Calculated properties

Within DFT (r2SCAN), CdCu<sub>2</sub>B<sub>2</sub>O<sub>6</sub> (#14) is found to have a volume per atom of 11.0 A^3/atom. Measurements on it find a volume of 10.79 Å³/atom (diffraction). ordered Cs<sub>0.5</sub>Rb<sub>0.5</sub>O (#15) was studied in DFT (r2SCAN), where its formation enthalpy equals -1.11 eV per atom. Zr2VRe3 (R-3m) (wavelength: 633, thickness: 10) was studied in r²SCAN, from the optical spectrum, where its Drude plasma frequency equals 4.41 eV. Within r²SCAN+rVV10, Pb<sub>5</sub>Ba<sub>3</sub>S<sub>8</sub> (#160) is found to have a formation enthalpy of -1.32 eV per atom.